Simulation summary

formula & space group & theory & remark & calculated energy band gap [eV] & observed \\
\hline
MnLaSrO$_{4}$ & Cmcm & HSE06 & - & 0.00 & - \\
SnAuNd & P6$_{3}$/mmc & HSE06 & 4f levels left out & 0.00 & - \\
Ruddlesden–Popper Ti$_{2}$Gd$_{2}$O$_{5}$S$_{2}$ & - & HSE06 & - & 1.98 & band gap = 1.88 eV (powder, diffuse reflectance edge) \\
Ir$_{3}$Ge & I4/mcm & r2SCAN & - & 0.00 & - \\